Computed values

r2SCAN with spin-orbit coupling gives Ga1 H1 Te1 [Cmc21] a r²SCAN spin-splitting energy ΔE at the VBM of 4 meV, a valence-band-edge Rashba constant calculated with r²SCAN of 0.06 eV Å, a fraction of the valence-band-edge spin texture along a single axis (r2SCAN) of 52 %, a r²SCAN-calculated overall uniaxial share of spin polarisation at the valence band edge of 52 % and a r2SCAN spin splitting at the conduction band minimum of 22 meV.
phonons at Γ and the response to a field (r2SCAN+rVV10) predicts that NaInSe2 [R-3m] (temperature: 600, carriers: electrons, doping: 19) has a static relative permittivity supplied to AMSET of 15.3 and an effective polar-mode energy Epo of 27 meV.
Boltzmann equation in PET-MAD, on a structure that the potential relaxed and DFT didn't predicts that K2 S1 [Pnma] (temperature: 300) has a relative weight of the Wigner coherence term in κ_lat at room temperature (BTE with an ML interatomic potential) of 31 %, a MLIP-BTE ratio of four-phonon to total scattering for heat-conducting modes at room temperature of 17 % and a phonon mean free path at which the normalized cumulative κL reaches 0.5 (BTE with an MLFF, T = 300 K) of 3.3 nm.
r2SCAN+U predicts that Li3NiMoO5 [P-1] has a volumetric mass density of 4.67 g/cm³ and a formation energy ΔEcp relative to the most competing phases of 37 meV per atom.
As measured, In0.5Ga0.5P (R3m) has a band gap of 1.8 eV (spontaneously ordered sample, approximate value). hybrid DFT (HSE06) predicts that CuPt-ordered In0.5Ga0.5P [R3m] has a computed band gap Eg of 1.49 eV.
DFT (r2SCAN) gives O4 Sn1 Ti1 [Cmm2] a formation energy from the elements of -2.57 eV/atom.
As measured, Na3 O4 V1 (cubic) has a density of 2.722 g/cm³. DFT (r2SCAN) predicts that Na3 O4 V1 [P-43m] has a volumetric mass density of 2.61 g/cm³, a formation energy ΔEcp relative to the most competing phases of 42 meV per atom and an E_coh per atom of 4.71 eV/atom.
DFT (r2SCAN) gives TiP2 [Pnma] a mean atomic volume of 14.2 Å^3/atom.
In the lab, TiO2 (rutile, P42/mnm) shows a static permittivity of 100 (static). DFT (r2SCAN) predicts that TiO2 [P2/m] has a static dielectric constant of 197.5.
DFT (r2SCAN) gives As1 H1 Li2 Ni1 [R3m] a volumetric mass density of 3.78 g/cm³, an E_coh per atom of 3.03 eV/atom and a DOS at EF of 0.418 per eV per atom.
DFT (r2SCAN) gives K1 Na1 O3 Sn2 [R32] a mean atomic volume of 19.3 Å^3/atom.
DFT (r2SCAN) gives ordered Ba0.5Sr0.5Hf0.5Zr0.5O3 [F-43m] an average electron effective mass of 0.54 m_0.
hybrid DFT (HSE06) predicts that Na2CuBN2 [I4/mmm] has a computed direct gap Eg^dir of 2.87 eV, a volumetric mass density of 2.99 g/cm³ and a formation energy ΔEcp relative to the most competing phases of 110 meV per atom.
r2SCAN+rVV10 gives H2 Li3 P1 [P4mm] a mean atomic volume of 10.6 Å^3/atom.
r2SCAN+rVV10 predicts that C5 Zn1 [P-3m1] has a magnetization M of 0.00 μ_B/atom.
In experiments on OsSi (P213), the volume is 13.22 Å³/atom (diffraction). DFT (r2SCAN) gives FeSi-type OsSi a mean atomic volume of 13.5 Å^3/atom.
r2SCAN+rVV10 predicts that As2 Ca1 Pd2 [I4/mmm] has a volumetric mass density of 7.16 g/cm³, a formation energy ΔEcp relative to the most competing phases of 9 meV per atom, an E_coh per atom of 4.25 eV/atom and a DOS at EF of 0.35 per eV per atom.
DFT-PBEsol predicts that Sc3CdN [Pm-3m] has a formation energy from the elements of -1.08 eV/atom.
DFT (r2SCAN) predicts that In2 Mg2 Pd1 [P4mm] has a magnetization M of 0.00 μ_B/atom.
a learned potential, on a structure that the potential relaxed and DFT didn't predicts that Hf7O10F8 [Pc] has an equilibrium volume V0 from ML force field relaxation only (no DFT relaxation) of 12.15 Å^3/atom, a MLIP formation energy (MLIP-relaxed structure, no DFT relaxation) of -3.927 eV/atom and a MLP-predicted formation energy with respect to competing phases for a structure relaxed by the MLP only, without DFT of 37 meV per atom.
DFT (r2SCAN) gives Cs2LiAlF6 [R-3m] a computed direct gap Eg^dir of 8.40 eV.
DFT-PBEsol gives Pd2B [P-3m1] a formation energy from the elements of -0.20 eV/atom.
DFT (r2SCAN) gives As1 O1 Y1 Zn1 [P4/nmm] a mean atomic volume of 17.2 Å^3/atom.
r2SCAN+rVV10 predicts that Ni4 P2 Y1 [P42/mnm] has a maximum plasma frequency of 3.11 eV and a ratio of the highest to the intermediate plasma energy ħω_p of 1.3.